Pt2PdB [#63], (100) face, 8.4 Å thin film
functional: HSE06
remark: doubtful: it includes the strain energy of another functional's geometry
surface energy σ: 1.66 J m⁻²

W2Co2Cu3Ni [Fmmm]
functional: HSEsol
remark: doubtful: it relaxed to a cell whose proportions differ from the given one's by over 8%
computed band-gap energy: 0.00 eV

NiPd5InSn [#38]
functional: MACE-MPA-0 (machine-learned potential)
polycrystalline shear modulus in the Voigt-Reuss-Hill approximation: 42.86 GPa
aggregate Young's modulus Y (VRH): 116.3 GPa
max. Γ phonon freq. (computed cell): 194.1 cm⁻¹
mixing enthalpy with respect to P-6m2 Ni6InSn and P-6m2 Pd6InSn: 17.70 meV atom⁻¹
ν (Hill average): 0.357
longitudinal sound velocity v_l (polycrystalline): 4.245 km s⁻¹

PbBi2S4 [R-3m]
functional: r2SCAN+rVV10
average volume per atom: 26.1 A^3/atom
experiment: PbBi2S4 (Pnma): volume = 25.19 Å³/atom (diffraction)

Sc3Bi2Se [#12], lead dopant on a bismuth site (PbBi) (site 2 of 3), substitution level 1/12
functional: HSE06
substitutional energy: 0.44 eV

Mg3Y3CuSi2 [P-62m], La substituting for Y, 1 in 9
functional: PBEsol
density of states N(E) averaged over approximately E_F ± 0.4 eV: 0.397 states/eV per atom

kesterite Cu2ZnGeS4, palladium dopant on a copper site (PdCu) (site 1 of 2), substitution level 1/8
functional: SCAN+rVV10
remark: doubtful: it includes the strain energy of another functional's geometry
substitutional energy: 1.20 eV

Ti6PdSb [#200], magnesium dopant on a titanium site (MgTi), 16.7% Mg-doped
functional: PBEsol+DMFT
max. long-lived d moment (PM state): 0.299 μ_B
maximum instantaneous local moment of a d shell: 1.720 μ_B

Mg8YAg4 [#12]
functional: r2SCAN
cell parameter a: 11.26 Å
unit cell dimension b: 9.757 Å
unit-cell parameter c: 5.625 Å

MoReS4 [#6], sheet, 2-layer stack
functional: optPBE-vdW
ionisation energy: 4.86 eV

BaSrNi2O6 [#187]
functional: HISS+SOC
remark: doubtful: the cell and its end members may not have kept one structure
mixing enthalpy with respect to P63/mmc BaNiO3 and P63/mmc SrNiO3: 12.18 meV atom⁻¹

Cs2NaAsBr6 [#225], neutral bromine-site vacancy (VBr), 30 atoms per supercell, pure elements as reference
functional: PBEsol
energy of formation: 2.28 eV